Simulation summary

- tin dioxide (space group #65), biaxially strained by -2.4% in the (110) plane: PBE lattice constant a 6.669 angstrom, unit-cell parameter b 6.894 angstrom, c-axis lattice parameter 3.165 angstrom
- PbZrO3 (space group Amm2): r²SCAN lattice constant a 4.138 angstrom, unit-cell parameter b 5.895 angstrom, c-axis lattice parameter 6.022 angstrom, density 7.832 g cm⁻³, nearest-neighbor distance averaged over all atoms 2.101 angstrom, average distance between Zr and its 6 nearest neighbours 2.110 angstrom [experiment: a = 4.134, b = 5.89, c = 5.897 Å (diffraction, on the paper's own axes); PbZrO3 (Pbam): density = 8.3 g/cm³]